Crystal, Space group, Case, Method, Remark, Result, experiment
VTiC2, P4/mmm, "(110) face, 10.5 Å slab", SevenNet-l3i5 (machine-learned potential), -, surface energy 1.65 J/m², -
NbSe2, P6_3/mmc, "nanosheet, 1L", LDA, -, work function 5.18 eV, -
ordered GeS0.5Se0.5, R3m, "neutral antisite germanium on the selenium sublattice, supercell size: 28 atoms", LDA, -, calculated widest gap near the Fermi level 0.242 eV; calculated gap between filled and empty levels 0.000 eV, "undoped GeS0.5Se0.5 (alloy, Pnma): band gap = 1.38 eV (polarised absorption and photoreflectance)"
Ga2InAl3As6, P1, -, PBE+D4, doubtful: it includes the strain energy of another functional's geometry, energy of mixing from In2GaAs3 and Al2GaAs3 in the Cm structure 3.682 meV/atom, -
zircon-type ZrSiO4, -, -, GGA-PBE, doubtful: it includes the strain energy of another functional's geometry, formation energy -3.10 eV per atom, "formation enthalpy = -2033.4 kJ/mol, or -3.5125 eV/atom (zircon, 298 K)"
In3NAsSb, P3m1, "(11-20) face, 6.3 Å slab", GGA-PBE, -, ionization potential 4.77 eV, -
ordered Hf0.4Ti0.6N, I4/mmm, "neutral nitrogen vacancy (next to 5 Hf and 1 Ti), 50-atom simulation cell, with respect to the elemental phases", PET-OMAD-S (machine-learned potential), -, formation energy 3.43 eV, -
Y3Na3Se2S4, P-1, -, GGA-PBEsol, -, longitudinal speed of sound in a polycrystal 4.775 km/s; transverse speed of sound in a polycrystal 2.819 km/s; elastic Debye temperature 326.8 K, -
VTaO5, Pmn2_1, "(100) face, 5.6 Å slab", PET-MAD-S 1.6 (machine-learned potential), -, surface energy 0.60 J/m², -
Hf4Al3, Cmmm, "Cd substituting for Al, 1 in 12", GGA-PBE, -, density of states within about 0.4 eV of the Fermi level 0.491 states/eV per atom, -
In, Fm-3m, "(111) face, 8.3 Å slab", LDA, doubtful, density of states within about 0.2 eV of the Fermi level 0.616 states/eV per atom, -
antifluorite Li2Se, Fm-3m, "(110) surface, 17.0 Å film", GGA-PBE, -, surface energy 0.43 J/m², -
Ge3Si3N8, P-6, "neutral N vacancy (next to 3 Si), 28-atom cell", GGA-PBE, -, calculated widest gap near the Fermi level 2.006 eV; calculated gap between filled and empty levels 0.000 eV, -
rutile VO2, P42/mnm, -, GGA-PBE, -, density of states within about 0.2 eV of the Fermi level 0.467 states/eV per atom; spin polarisation near the Fermi level 95.82 %; largest spin moment on one atom 1.017 μB, -
ZnSe, -, "(110) face, 10.1 Å slab", AM05, -, calculated smallest direct gap 1.945 eV, "bulk ZnSe (cubic, F-43m): band gap = 2.67 eV (300 K)"
Co3B, Pnma, "(001) surface, 6.5 Å film", r²SCAN+rVV10, -, calculated band gap 0.00 eV, "bulk Co3B (Pnma): band gap = 0 eV (a metal, no gap)"
ordered InSe0.5S0.5, P3m1, "nanosheet, thickness of 2 layers", GGA-PBE, -, ionization potential 5.75 eV, -
Ta2InScO8, P2, -, GGA-PBE, -, energy of mixing from InTaO4 and ScTaO4 in the P2/c structure 4.494 meV/atom, -
Pt2ZnNi3, C2/m, -, GGA-PBE, -, mean distance from Zn to its 12 nearest neighbours 2.630 Å; mean distance from Pt to its 12 nearest neighbours 2.645 Å, -
TaZrBa2O6, Fm-3m, "hafnium on the zirconium site, 1-in-4 replacement", GGA-PBEsol, doubtful, density of states within about 0.4 eV of the Fermi level 0.179 states/eV per atom, -
B1 PbTe, -, "indium on the lead site, 1-in-16 replacement", GGA-PBE, -, lattice constant a 6.556 Å; mean distance from the doped site to its 6 nearest neighbours 3.233 Å; change in volume per atom -0.604 %, -
HfO2, -, "(001) film, about 13 Å thick, with Se for the outermost O", HSE06@PBE, -, electron affinity 3.44 eV, -
AlNaSi, -, "slab model of the (100) surface, thickness ≈ 8 Å, Zn substituted for the outermost Al", PBE+D3(BJ), -, calculated band gap 0.00 eV, -
FePSe3, R-3, -, r²SCAN+rVV10, doubtful: it relaxed to a cell whose proportions differ from the given one's by over 8%, formation energy -0.15 eV per atom, -